Calculated properties

[r2SCAN meta-GGA] Al2AsP (space group P-4m2): atomic volume = 21.7 Å3/atom
[DFT (PBEsol)] PbZnS2 (space group P-4m2): atomic volume = 25.9 Å3/atom
[DFT (PBEsol)] CdHgSe2 (space group R3m): atomic volume = 28.6 Å3/atom
[PBEsol+D3] zinc aluminate spinel, under uniaxial strain of +1.6% in the [001] direction: atomic volume = 9.5 Å3/atom [observed: unstrained ZnAl2O4 (Fd-3m): volume = 9.44 Å³/atom (diffraction)]
[AM05] NiCuAl (space group P3m1): atomic volume = 12.0 Å3/atom
[CHGNet 0.3.0 (machine-learned potential)] wurtzite boron monophosphide, pressure: 2 GPa: atomic volume = 11.6 Å3/atom [observed: BP (F-43m) at ambient pressure: volume = 11.68 Å³/atom (diffraction)]
[DFT (PBEsol)] GaBr3 (space group R-3c): atomic volume = 25.5 Å3/atom [observed: GaBr3 (P21/c): volume = 32.76 Å³/atom (diffraction)]
[r2SCAN+rVV10] half-Heusler LiCdAs (space group F-43m): atomic volume = 20.5 Å3/atom